When Mg2Si (Fm-3m) is measured, the shear modulus is 47.6 GPa (Voigt average from measured stiffnesses), the Young's modulus is 120 GPa (antifluorite), the Poisson's ratio is 0.18, the C11 is 121 GPa (300 K) and the C12 is 22 GPa. When Mg2Si (Fm-3m) is calculated with BLYP, the orientation-averaged shear modulus G is 43.8 GPa, the Young's modulus (isotropic average) is 102 GPa, the orientation-averaged Poisson's ratio is 0.160, the C11 is 111 GPa, the C12 is 19.1 GPa and the C13 is 19.1 GPa.
When calcium titanium silicate (CaTiSiO5) (#15) is calculated with rVV10, the cell parameter a is 6.621 Å, the unit cell dimension b is 8.785 Å, the cell length c is 7.094 Å and the lattice parameter β is 113.80 deg.
Measurements on HgCs2Se2 (Pbam) find a volume of 39.83 Å³/atom (100 K, diffraction). We ran r²SCANh on HgCs2Se2 (#55) and found that its atomic volume is 41.7 Å³ per atom.
When rock-salt magnesium sulfide (single point on the r2SCAN geometry) is calculated with r²SCAN with independent particles and HSE06's gap, where absorption reaches 1 per μm (remark: by direct transitions alone, 1.05 eV above the indirect gap), the calculated Eg^opt is 4.85 eV.
We ran an optimally tuned hybrid with spin-orbit coupling on NbCuK2S4 (#70) (using the r2SCAN-rVV10 relaxed structure) and found that its calculated bandgap energy is 3.66 eV.
In the lab, GaSb (F-43m) shows a zone-centre TO phonon of 231 cm⁻¹ (cubic). We ran hybrid DFT (HSE06) on cubic gallium antimonide and found that its Γ-point TO mode frequency is 226 cm-1.
As measured, MgAl2O4 (Fd-3m) has a bulk modulus of 196.2 GPa. We ran vdW-DF-cx on normal spinel magnesium aluminate and found that its bulk modulus B is 187 GPa.
Experiment gives GdB6 (Pm-3m) a bulk modulus of 190 GPa (single crystal, 298 K, X-ray compression). We ran vdW-DF2 on gadolinium hexaboride (GdB6) (#221) and found that its bulk modulus B is 161 GPa.